Simulation summary

Crystal  Symmetry  Case  Method  Result  measured
TiGe<sub>2</sub>O<sub>6</sub>  C2/c  -  HSE06 hybrid DFT  formation energy from the elements -2.17 eV per atom  -
In<sub>5</sub>AgS<sub>8</sub>  F-43m  -  r2SCAN meta-GGA  crystallographic density D<sub>x</sub> 4.84 g/cm3; E<sub>compound</sub> − E<sub>competing</sub> phases -13 meV atom⁻¹; cohesive energy (E<sub>coh</sub>) 3.46 eV per atom  In5AgS8 (spinel, Fd-3m): density 4.85 g/cm³ (experimental, not X-ray)
Ba3In2O5F2  I4/mmm  -  HSE06 hybrid DFT  computed E<sub>g</sub> 3.30 eV  -
CuIn3Al8Sb12  P1  (32-3) surface  r2SCAN+rVV10  surface formation energy 0.69 J/m2  -
Al<sub>2</sub>ZnMo  I4/mmm  -  r2SCAN meta-GGA  γ (most stable face and termination) 1.70 J/m2  -
Ti<sub>4</sub>Ca<sub>4</sub>O<sub>11</sub>  P1  -  r2SCAN meta-GGA  crystallographic density D<sub>x</sub> 3.89 g/cm3; E<sub>compound</sub> − E<sub>competing</sub> phases 56 meV atom⁻¹; cohesive energy (E<sub>coh</sub>) 6.37 eV per atom; total DOS at the Fermi energy 0.22 per eV per atom  -
Cr2TeO6  P42/mnm  -  r2SCAN+U  computed minimum vertical gap between the valence and conduction bands 2.15 eV  -
Ga<sub>5</sub>Ta<sub>6</sub>(10-10)  P6<sub>3</sub>/mmc  -  r2SCAN meta-GGA  surface formation energy 2.28 J/m2  -
PbZrO4  P2/c  -  r2SCAN meta-GGA  energy gain on self-trapping of an excess electron 0.22 eV; electron polaron level depth (E<sub>CBM</sub> − ε<sub>pol</sub>) 1.18 eV; small electron polaron binding energy on a metal or metalloid site 0.22 eV  -
MnBa<sub>2</sub>Se<sub>3</sub>  Pnma  -  r2SCAN+rVV10  volume 30.0 Å3/atom  volume 30.18 Å³/atom (diffraction)
Hf4AlSi  P4/mcc  -  r2SCAN meta-GGA  shear elastic modulus 85 GPa; Young's modulus E 211 GPa  -
ordered Hg<sub>0.2</sub>Cd<sub>0.8</sub>Te(11-20)  R3m  -  r2SCAN+rVV10  electron affinity E<sub>ea</sub> calculated with a semilocal XC functional 4.74 eV; IE (semilocal DFT) 5.36 eV  -
CaRh2Sn4  Pnma  -  r2SCAN meta-GGA  crystallographic density D<sub>x</sub> 8.10 g/cm3; E<sub>compound</sub> − E<sub>competing</sub> phases 6 meV atom⁻¹; cohesive energy (E<sub>coh</sub>) 4.30 eV per atom; total DOS at the Fermi energy 0.29 per eV per atom  -
Sc<sub>5</sub>As<sub>4</sub>Te  Immm  B interstitial  r2SCAN meta-GGA  interstitial boron binding energy -2.76 eV; lattice volume expansion due to a single boron interstitial 5.0 Å³; net cell magnetic moment change ΔM for one added B atom 0.00 μB  -
SnCdNa<sub>2</sub>S<sub>4</sub>  I-4  -  HSE06 hybrid DFT  net magnetization 0.00 Bohr magnetons per atom  -
InCuTe<sub>2</sub>  I-42d  -  r2SCANh  computed E<sub>g</sub> 1.02 eV  band gap 0.95 eV